DFT results

Formula, Space group, System, Theory, ν_VRH, Polycrystalline longitudinal sound velocity [km s⁻¹], vt (polycrystal) [km s⁻¹], Debye temperature from elastic constants [K], experiment
Nb1 O6 Sc1 Sr2, "Fm-3m, No. 225", -, BEEF-vdW, 0.244, 7.316, 4.256, 587.9, -
ordered Hf0.5Zr0.5Co2, "F-43m, No. 216", -, PBEsol, 0.292, 5.716, 3.096, 437.2, -
Cs1 K1 Se1, "F-43m, No. 216", -, PBEsol, 0.349, 2.617, 1.262, 120.8, -
Cr3 Rb3 S1 Se5, "Cm, No. 8", -, PBEsol, 0.257, 4.230, 2.419, 280.1, -
γ-CuI, F-43m, at 2 GPa, LDA, 0.376, 3.738, 1.668, 192.8, "CuI (F-43m) at ambient pressure: Debye temperature 165 K (from elastic constants, from the elastic constants measured by Hanson et al.); CuI (zincblende, F-43m) at ambient pressure: longitudinal speed of sound 2.797 km/s (single crystal, 300 K, Hill average of single-crystal constants, ultrasonic pulse)"
silver monoiodide, "Fm-3m, No. 225", -, r2SCAN, 0.362, 2.843, 1.321, 144.7, "AgI (phase not stated): longitudinal speed of sound 2.29 km/s (298 K), transverse speed of sound 0.88 km/s (298 K); AgI (zincblende, F-43m): Debye temperature 134 K; AgI (β, P63mc): Poisson's ratio 0.4"
B1 C1 La2 Rh6, "Fm-3m, No. 225", -, PBEsol, 0.346, 5.259, 2.552, 346.8, -
Cr1 Mo3, "Pm-3n, No. 223", -, r2SCAN, 0.323, 6.613, 3.380, 459.3, -
zinc-blende CdTe, F-43m, -, LDA, 0.353, 3.319, 1.580, 164.8, "Poisson's ratio 0.41 (zincblende), longitudinal speed of sound 3.4 km/s (zincblende, 300 K), transverse speed of sound 1.7 km/s (zincblende, 300 K), Debye temperature 162 K"
MoV2, Fd-3m, -, r2SCAN, 0.341, 6.587, 3.235, 446.7, -
V2H, C222, -, SOGGA, 0.402, 6.587, 2.667, 425.2, -
Cr6AlGe, Pm-3, -, HSE06, 0.266, 7.761, 4.383, 642.5, -